| Formula | Space group | System | Functional | Remark | Result | experiment |
|---|---|---|---|---|---|---|
| elpasolite cesium sodium yttrium fluoride | - | - | PBE | - | Poisson's ratio (Hill) 0.274; longitudinal sound speed in the polycrystalline material 3.556 km s⁻¹; v_t (polycrystal) 1.984 km s⁻¹; Debye temperature from elastic constants 244.8 K | - |
| EuZnF4 | Cmcm | - | PBE+U | - | maximum local spin moment 6.740 μB | - |
| SnSi11 | Cm | - | PBEsol | - | cell length a 20.30 angstrom; b lattice parameter 3.905 angstrom; unit-cell edge length c 6.769 angstrom; mass density 2.806 g/cm^3; average nearest-neighbor distance 2.363 angstrom; cell angle beta (conventional cell) 109.4 ° | - |
| HgSrPBr | No. 25 | uniaxial strain ∥ [001]: -2% | PET-OMAD-S+D3(BJ) (machine-learned potential) | - | wavenumber of the lowest-lying optical phonon at the Brillouin zone centre (negative if imaginary) 52.72 1/cm | - |
| TaTiCo6Al4 | Pmm2 | - | PBE | - | formation energy -0.51 eV/atom | - |
| BiNbNa2O6 | No. 148 | - | MACE-MPA-0 (machine-learned potential) | - | VRH shear modulus G 49.24 GPa; polycrystalline Young's modulus (Hill) 129.6 GPa; elastic modulus C11 216.4 GPa; elastic modulus C12 74.51 GPa; elastic modulus C13 77.41 GPa; elastic modulus C33 173.4 GPa | - |
| In4Ga3As3Sb4 | Cm | - | PET-OMat-S (machine-learned potential) | - | bulk elastic modulus 44 GPa | - |
| cadmium selenide (CdSe) | No. 216 | at the lattice parameters of CdS | PBEsol+D3(BJ) | - | theoretical minimum direct energy gap 0.767 eV | unstrained CdSe (zincblende, F-43m): band gap = 1.67 eV |
| AlGaSb2 | No. 160 | (0001) in-plane biaxial strain of +1.5% | PBE | - | mean atomic volume 30.8 Å^3/atom | - |
| ZnCoO3 | No. 148 | uniaxial strain ∥ [0001]: +1% | B3LYP | - | total magnetic moment per atom 0.20 μB per atom | - |
| tetragonal perovskite lead titanate | - | uniaxial strain ∥ [001]: -0.8% | PBE | - | mean atomic volume 14.0 Å^3/atom | unstrained PbTiO3 (P4mm): volume = 12.68 Å³/atom (298 K, diffraction) |
| δ′-NbN | P63/mmc | - | PET-OMat-S (machine-learned potential) | - | mean atomic volume 11.1 Å^3/atom | volume = 10.55 Å³/atom (diffraction) |
| BiRbCs2F6 | No. 225 | - | PET-OMAD-S (machine-learned potential) | - | wavenumber of the lowest-lying optical phonon at the Brillouin zone centre (negative if imaginary) -85.84 1/cm | - |
| CdY2Se4 | No. 227 | under an applied pressure of 1 GPa | LDA | - | electron effective mass m* 0.13 m_0 | - |
| InScYN3 | No. 107 | (110) in-plane biaxial strain of +4.5% | PBE | doubtful | harmonic mean of the directional hole effective masses 0.374 m_0 | - |
| beta-tin nitride | - | - | PBEsol | - | wavenumber of the lowest-lying optical phonon at the Brillouin zone centre (negative if imaginary) 35.06 1/cm | - |
| NbZrHf2O8 | No. 115 | (110) in-plane biaxial strain of -1% | rev-vdW-DF2 | - | theoretical band gap 0.00 eV | - |
| B2 CoAl | - | - | PBEsol | doubtful: the average over energy may be far from the value at the Fermi level itself, and can even change the other way | DOS near E_F (about ±0.2 eV) 0.500 states/eV per atom | - |
| tin carbide (SnC) | No. 160 | - | PBEsol | - | DOS near E_F (about ±0.2 eV) 0.087 states/eV per atom | - |
| Lu4P2O3 | No. 187 | - | SevenNet-0+D3(BJ) (machine-learned potential) | - | formation energy -2.50 eV/atom | - |
| Ge4SSe3 | Pmm2 | - | rev-vdW-DF2 | - | mass density 5.207 g/cm^3; average nearest-neighbor distance 2.493 angstrom; cell length a 3.986 angstrom; b lattice parameter 4.012 angstrom; unit-cell edge length c 11.16 angstrom; average nearest-neighbor distance at the 5-coordinate Ge site 2.761 angstrom | - |
| rock salt lithium chloride | - | (001) in-plane biaxial strain of +2% | r²SCAN | doubtful | harmonic mean of the directional hole effective masses 1.176 m_0 | - |
| Fe2MoB4 | No. 71 | uniaxial strain ∥ [001]: -0.75% | LDA (VWN) | - | DOS near E_F (about ±0.2 eV) 0.561 states/eV per atom; spin polarization ratio near the Fermi energy -56.20 %; maximum local spin moment 0.646 μB | - |
| rubidium antimonide (Rb3Sb) | No. 225 | under an applied pressure of 2 GPa | LDA | - | electron effective mass m* 0.14 m_0 | - |